As measured, Al2Si2O5(OH)4 (P1) has a volume of 9.67 Å³/atom (2 K, diffraction). According to r2SCAN+rVV10, kaolinite (Al₂Si₂O₅(OH)₄) has an average volume per atom of 9.5 A^3/atom.

In experiments on SrZn2Sb2 (P-3m1), the band gap is 0.27 eV (polycrystal, thermal gap from the Seebeck maximum). According to HSE06 hybrid DFT, SrZn₂Sb₂ (P3̄m1, No. 164) has a computed minimum direct energy gap of 0.38 eV.

At the DFT (PBE) level, RhO(OH) (R3m, No. 160) (compare: structure) shows a volume per atom (PBE) of 9.52 A^3/atom and a formation energy (DFT-PBE) of -0.828 eV per atom.

According to r2SCAN+rVV10, hexagonal BaZrSe₃ (P6₃/mmc, No. 194) has a magnetization M of 0.00 Bohr magnetons per atom.

At the r2SCAN+rVV10 level, NaAlSi (P4/nmm, No. 129) shows a principal component of the electric field gradient at the aluminum nucleus of -0.31 10²¹ V/m², an EFG asymmetry parameter η at Al of 0.00, a highest nuclear quadrupole resonance frequency of ²⁷Al of 0.33 MHz and a NQCC of ²⁷Al of 1.11 MHz.

According to PBEsol, for the best-conducting or the mean polarisation, NaCaHg (Pnma, No. 62) (wavelength: 350, thickness: 10) has an energy of the first plasmon for the polarisation of highest conductivity or averaged over polarisations of 7.02 eV.

According to PBEsol with the coupling to phonons, BaInGe (P3m1) has a Sommerfeld coefficient of 5.58 mJ/(mol K²).

At the DFT (PBE) level, NaPoI (P4/nmm, No. 129) (wavelength: 633, thickness: 10) shows a CIE b* of 2, a CIELAB chroma of 3, a solar absorptance αs (flat surface) of 36 %, a luminous transmittance in daylight (10 nm film) of 94 %, a bandwidth of hyperbolic dispersion of 2.90 eV and a reflectance contrast between polarisations at 633 nm of 85 points.

At the r2SCAN+rVV10 level, MgCdSi₂As₄ (I4̄, No. 82) shows an average volume per atom of 23.4 A^3/atom.

According to r2SCAN+rVV10, NaScIn2Cl6 (Fm-3m) has a larger of the average electron and hole effective masses of 2.90 m0 and an average effective mass m* of the heavier charge carrier relative to that of the lighter one of 2.90.

At the r2SCAN meta-GGA level, TlLaMo2O8 (I-4) shows an average volume per atom of 15.4 A^3/atom.

At the HSE06, on the structure from r2SCAN level, Hg(SCN)₂ (C2/m, No. 12) shows an optical dielectric constant ε∞ calculated with HSE06 of 3.43.